cubic BiGdPd [F-43m] by HSEsol → formation energy -1.2 eV per atom
antifluorite K2O [Fm-3m] by r2SCAN+D4 → formation energy -1.2 eV per atom [observed: formation enthalpy = -1.249 eV/atom (298 K)]
gamma-N4Si3 [Fd-3m] by r²SCAN → Debye temperature 1321 K [observed: N4Si3 (amorphous): Debye temperature = 985 K]
α-Sn by r2SCAN+rVV10 → isotropic shear modulus 25.7 GPa, isotropic Young's modulus 64.9 GPa, isotropic Poisson's ratio 0.261, elastic constant C11 68.8 GPa, elastic constant C12 33.4 GPa, elastic constant C13 33.4 GPa [observed: C11 = 69 GPa (inelastic neutron scattering), C12 = 29 GPa (diamond); Sn (I41/amd): shear modulus = 19 GPa (single crystal); Sn (beta (white tin), I41/amd): Poisson's ratio = 0.33; Sn (β (tetragonal), I41/amd): Young's modulus = 44 GPa]
tetragonal Ba9O30SrTi10 [P4] by HSE06+D3 → electronic permittivity 5.14
beta-FeNaO2 by BLYP → volume 14 Å³ per atom [observed: volume = 13.60 Å³/atom (diffraction)]
cubic F3Sc [Pm-3m] by rVV10 → computed band gap 6.1 eV
orthorhombic CdCs2Se8Sn3 [P212121] by r2SCAN+rVV10 → computed band gap 1.5 eV [observed: band gap = 2.16 eV (orthorhombic)]